Calculated properties

Q: What does r2SCAN give for Ti2ZrHfGe4Si4 (C222, No. 21) (+1.5% uniaxial strain parallel to [010])?
A: The longest Ti–X distance (X = first-shell neighbor) is 2.961 Å and the avg. transverse strain ε_T is -0.245 %.

Q: What does LDA give for Ba2TiSnO6 (P4/mmm)?
A: The volume is 13.1 Å3/atom.

Task: estimate the MACE-MPA-0 (machine-learned potential) result for SnTiTe4 (P2/m, No. 10) (remark: doubtful: it includes the strain energy of another functional's geometry).
Answer: ΔE_f -0.41 eV atom⁻¹

Task: estimate the PBEsol result for ScGaO3 (I4/mcm, No. 140) (remark: doubtful: it includes the strain energy of another functional's geometry).
Answer: ΔE_f -2.13 eV atom⁻¹

Q: What does PBEsol give for RuSi2 (Fm-3m, No. 225)?
A: The volume is 14.9 Å3/atom.

Q: What does LDA give for As3N5 (Imm2, No. 44)?
A: The m_h* (harmonic average over directions) is 1.389 m₀.

Q: What does r2SCAN give for a sheet of NbS2 (on the lattice of VS2)?
A: The calculated bandgap is 0.00 eV.

Q: What does r2SCAN give for theta-TaN (P-6m2) (+3% biaxial strain in the (0001) plane)?
A: The calculated bandgap is 0.00 eV.
As measured, unstrained TaN (ε, hexagonal, P-62m) has a band gap of 0 eV (a metal, no gap).

Q: What does PET-MAD-S 1.6 (machine-learned potential) give for Tl3AsSe3 (R3m, No. 160) (1 GPa)?
A: The volume is 28.9 Å3/atom.
Experiment gives Tl3AsSe3 (R3m) at ambient pressure a volume of 28.50 Å³/atom (diffraction).

Task: estimate the vdW-DF-C09 result for NiCdO4 (Amm2) (at 5 GPa).
Answer: mean density of states in a window of roughly ±0.2 eV centred on E_F 0.487 states/eV per atom, spin polarization near the Fermi level -10.18 % and maximum spin magnetic moment on a single atom 0.133 Bohr magnetons

Task: estimate the GLLB-SC result for MgZnO2 (P3m1) (remark: doubtful).
Answer: m_h* (harmonic average over directions) 0.905 m₀

Q: What does PBE give for Al2WTi (Pmmm, No. 47) (applied [001]–[010] shear of +4.5%)?
A: The mean density of states in a window of roughly ±0.2 eV centred on E_F is 0.520 states/eV per atom and the average v_F is 4.209 10⁵ m/s.

Q: What does PBEsol give for Ga2In4P3Sb3 (P3m1, No. 156)?
A: The volume is 28.0 Å3/atom.

Task: estimate the PBE+U result for Zr2NiO5 (Cmcm, No. 63).
Answer: a-axis length 4.036 Å, unit cell dimension b 10.34 Å and unit cell dimension c 10.47 Å

Q: What does PBEsol give for chalcopyrite MgSiN2 (-0.5% uniaxial strain parallel to [001])?
A: The avg. transverse strain ε_T is 0.192 %.

Q: What does PBEsol give for MoP2 (C2/m) (-1% uniaxial strain along [010])?
A: The longest P–X distance (X = first-shell neighbor) is 2.768 Å and the avg. transverse strain ε_T is 0.178 %.